We ran vdW-DF-cx on the neutral point defect Li$_{i}$ in PbSnSe$_{2}$ (R$\bar{3}$m) (supercell size: 28 atoms, reference: pure elements) (remark: doubtful: it includes the strain energy of another functional's geometry) and found that its formation enthalpy is -0.12 eV.
We ran DFT-LDA on the neutral point defect P$_{i}$ in NaSnP (P6$_{3}$mc) (24-atom host supercell) and found that its calculated largest energy gap near the Fermi level is 0.291 eV and its calculated ε(lowest unoccupied) − ε(highest occupied) is 0.000 eV. As measured, undoped NaSnP (P63mc) has an optical gap of 0.95 eV (from a Tauc plot for an indirect gap, at an unstated temperature, by diffuse reflectance).
When ordered In$_{0.6}$Al$_{0.2}$Ga$_{0.2}$As (Cm) is calculated with GGA-PBEsol, the formation energy from the elements is -0.26 eV per atom.
We ran HSE on a free-standing 2D crystal of Hf$_{3}$S$_{5}$Te and found that its ionisation energy is 5.53 eV.
When PbSeO3 (P21/m) is calculated with PBE0@PBE, the calculated E$_{g}$ (direct) is 4.678 eV. In the lab, it shows a band gap of 3.17 eV.
When ScTaC$_{2}$ (R$\bar{3}$m) is calculated with DFT-LDA (remark: doubtful: it includes the strain energy of another functional's geometry), the formation energy from the elements is -0.76 eV per atom.
When the point defect N$_{O}$ (site 4 of 4) in ordered Ba$_{0.5}$Sr$_{0.5}$TiO$_{3}$ (P4mm) (16.7% N doping) is calculated with r²SCAN, the total magnetic moment per cell is 1 μB.
When C substituting for N in In2NAs (P3m1) (1 in 9) is calculated with PBE+D3, the mean density of states in a window of roughly ±0.4 eV centred on E$_{F}$ is 0.172 states/eV per atom.
When LiSrSbS$_{3}$ (P2$_{1}$/c) is calculated with GGA-PBE, the a-axis lattice constant is 6.004 Å, the lattice parameter b is 12.37 Å, the c lattice constant is 8.083 Å and the ∠(a, c) of the conventional cell is 91.03 deg. As measured, it has a = 5.93, b = 12.326, c = 7.941 Å (single crystal, 296 K, single-crystal X-ray diffraction, on the paper's own axes).
When the (100) face of ordered AlAs$_{0.8}$Sb$_{0.2}$ (I$\bar{4}$m2) (6.1 Å thick film) is calculated with MACE-MPA-0 (machine-learned potential), the specific surface energy is 0.59 J/m^2.
When the neutral point defect V$_{La}$ in KLaTi$_{2}$O$_{6}$ (P4/mmm) (supercell size: 40 atoms, reference: pure elements) is calculated with optB88-vdW (remark: doubtful: it includes the strain energy of another functional's geometry), the formation enthalpy is 12.98 eV.
When the (001) face of ordered Sn$_{0.5}$Ge$_{0.5}$O$_{2}$ (P2$_{1}$/c) (9.8 Å thick film) is calculated with HSE06@PBE, the ionisation energy is 8.82 eV.
When the (100) face of LaNi$_{2}$Ge$_{2}$ (I4/mmm) (4.2 Å thick film) is calculated with PW91 (remark: doubtful: it includes the strain energy of another functional's geometry), the specific surface energy is 1.32 J/m^2.
We ran PBE+D3(BJ) on a free-standing 2D crystal of ordered Hf$_{0.5}$Zr$_{0.5}$S$_{2}$ (C2/m) (layer number N = 1) and found that its hole effective mass (harmonic mean over directions) is 0.255 m0.
When WSSe (P-3m1) is calculated with DFT-LDA, the electron band mass is 0.53 m0.
We ran GGA-PBE on Nb$_{2}$AlC MAX phase and found that its a-axis lattice constant is 3.116 Å, its c lattice constant is 13.93 Å, its D$_{calc}$ is 6.375 g/cm3, its average nearest-neighbor distance is 2.358 Å and its minimum interatomic distance is 2.185 Å. Experimentally, it has a = 3.1, c = 13.8 Å (MAX phase) and a density of 6.44 g/cm³ (ceramic).